Simulation summary

At the HSE level, a freestanding sheet of ordered Ta0.5Nb0.5Te0.25Se1.75 shows a theoretical bandgap energy of 0.00 eV.
At the HSEsol level, a freestanding sheet of PbICl (remark: doubtful) shows an electron affinity χ of 3.76 eV.
According to GGA-PBE, a (100)-oriented surface of orthorhombic GaIn2P3 (space group Imm2) (4.0 Å thick layer) (remark: doubtful: it includes the strain energy of another functional's geometry) has a surface energy of 0.49 J m-2.
According to PBE+D3(BJ), rhombohedral BiSbSe2Te (space group R3m) has a cell length a of 4.170 Å, a length of lattice vector c of 28.68 Å, a ρ_calc of 7.106 g/cm3, a mean nearest-neighbour distance of 2.907 Å and an average interlayer spacing of 9.562 Å. Experimentally, it has a = 4.16, c = 29.41 Å (powder XRD of crushed crystals).
At the GLLB-SC level, the (010) surface of Ta2O5 (space group Cmmm) (19.5 Å film) shows a theoretical Eg^dir of 3.766 eV. As measured, bulk Ta2O5 (Amm2) has a band gap of 4.0 eV (powder, diffuse reflectance).
At the GGA-PBEsol level, a (100)-oriented surface of tetragonal Ni2LaGe2 (space group I4/mmm) (8.3 Å thick layer) shows a workfunction of 3.96 eV.
At the SevenNet-0 (machine-learned potential) level, tetragonal ordered CdS0.4Se0.4Te0.2 (space group I-4m2) shows a lowest q = 0 optical phonon frequency ν_opt (minus sign if imaginary) of 29.54 cm-1.
At the GGA-PBEsol level, As substituting for Si (next to 4 Co, 2 Ni and 2 Si) in CoNiSi2 (space group Pmc21) (1 in 16) shows a substitution energy of 0.62 eV.
At the r²SCAN level, IrFe2Ni (space group P4/mmm) shows a largest local magnetic moment (spin contribution) of 3.141 Bohr magnetons.
At the r²SCAN level, Ag10Cu2Sn3Sb (space group Pm) shows a cell length a of 6.019 Å, a b of 4.708 Å and a length of lattice vector c of 10.28 Å.
According to PBE+D3(BJ), a neutral V_Se center in 2H-NbSe2 (24-site supercell, μ_Nb at the Nb-rich limit) has a formation enthalpy of 1.33 eV.
According to PET-OMat-S+D3(BJ) (machine-learned potential), trigonal Ga2BAs3 (space group P3m1) has a heat of formation of -0.02 eV per atom.